Computed values

Crystal & Symmetry & System & Theory & Remark & Result & measured \\
\hline
Ni3Fe & R-3m & pressure: 6 GPa & r²SCAN & - & electronic DOS in a window of about ±0.2 eV centered on the Fermi energy 0.895 states/eV per atom; mean Fermi velocity ⟨v_F⟩ 3.543 10⁵ m/s; spin polarization P close to the Fermi level -69.56 %; largest local magnetic moment (spin contribution) 2.748 μ_B & Ni3Fe (Cu3Au type, Pm-3m) at ambient pressure: ordered moment = 2.99 μB (for Fe, ordered state) \\
Ga3Ge2 & P4/mbm & lattice parameters set to Hf3Ge2 values & MS2 & doubtful & electronic DOS in a window of about ±0.2 eV centered on the Fermi energy 0.479 states/eV per atom & - \\
MnS & Fm-3m & - & PBEsol & not the ground state & volume per atom 15.3 Å^3/atom & volume = 17.82 Å³/atom (diffraction) \\
PbSi5C4Ge2 & P3m1 & - & PBEsol & - & calculated density 4.988 g cm⁻³; mean nearest-neighbour (NN) spacing 1.994 angstrom; unit-cell edge length a 3.253 angstrom; lattice constant c 19.64 angstrom; ⟨d⟩ from the Pb site to its 3 NNs 2.322 angstrom & - \\
TaNbO5 & Pmn21 & -1% uniaxial strain along [010] & LDA & - & strain-induced change in total energy 1.866 meV/atom; longitudinal stress in uniaxial tension (+) or compression (−) -4.192 GPa & - \\
TaMo3C4 & Pm-3m & - & PBE & - & lowest optical-branch frequency at the BZ center (negative for an imaginary mode) -78.46 1/cm & - \\
zinc-blende BP & F-43m & - & r2SCAN+rVV10 & - & computed lowest direct bandgap 3.601 eV & BP (F-43m): smallest direct gap = 4.25 eV (film, photo- and electroreflectance) \\
ordered Hf0.5Ti0.5O2 & P21/c & - & HSEsol & - & computed lowest direct bandgap 3.714 eV & - \\
Cd3B2Pb3C2 & P-6m2 & - & PBE & - & electronic DOS in a window of about ±0.2 eV centered on the Fermi energy 0.428 states/eV per atom & - \\
CaLu2CrO6 & R-3 & on the lattice of CaLa2CrO6 & PBE & - & electronic DOS in a window of about ±0.2 eV centered on the Fermi energy 0.543 states/eV per atom; spin polarization P close to the Fermi level 100 %; largest local magnetic moment (spin contribution) 1.815 μ_B & - \\
AgCuCl2 & P4/mmm & - & AM05 & - & heat of formation -0.27 eV/atom & - \\
Ta (tantalum metal) & Im-3m & - & PBEsol & - & volume per atom 17.6 Å^3/atom & volume = 18.06 Å³/atom (diffraction) \\
Ta3Mo2C5 & Immm & - & PBE & - & volume per atom 10.9 Å^3/atom & - \\
KLaSn2O6 & P4/mmm & initial symmetry: Cm (No. 8) & MACE-MPA-0+D3(BJ) (machine-learned potential) & - & heat of formation -2.39 eV/atom & - \\
ordered AlAs0.5Sb0.5 & P3m1 & - & LDA & - & electron effective mass m* 0.11 m_0 & - \\
Mn2FeCo & Pmm2 & ε_[001] = +1%, uniaxial & MACE-MPA-0 (machine-learned potential) & - & volume per atom 10.6 Å^3/atom & - \\
ordered HgSe0.8Te0.2 & I-4m2 & - & Stillinger-Weber (force field) & - & lowest optical-branch frequency at the BZ center (negative for an imaginary mode) 33.04 1/cm & - \\
Li2Fe3TeO8 & P63mc & ε_biax = +2.25% in the (0001) plane & PBE & - & volume per atom 11.2 Å^3/atom & - \\
YVCoAu & Amm2 & - & PBE & - & unit-cell edge length a 4.427 angstrom; unit-cell parameter b 3.264 angstrom; lattice constant c 10.65 angstrom; calculated density 8.539 g cm⁻³; mean nearest-neighbour (NN) spacing 2.489 angstrom; shortest V nearest-neighbour distance 2.249 angstrom & - \\
FePt (iron platinum) & R-3m & - & SevenNet-l3i5 (machine-learned potential) & - & volume per atom 14.3 Å^3/atom & FePt (P4/mmm): volume = 13.80 Å³/atom (diffraction) \\
Pt2PdIrSi4 & Pm & - & revTPSS & - & electronic DOS in a window of about ±0.2 eV centered on the Fermi energy 0.235 states/eV per atom & - \\
HfVN2 & P4/mmm & - & SevenNet-0 (machine-learned potential) & - & heat of formation -1.31 eV/atom & - \\
ordered GaP0.8As0.2 & R3m & - & PET-MAD-S 1.6+D3(BJ) (machine-learned potential) & - & heat of formation -0.50 eV/atom & - \\
Ba2FeTaO6 (barium iron tantalate) & P4/mmm & - & LDA & - & B_0 148 GPa & - \\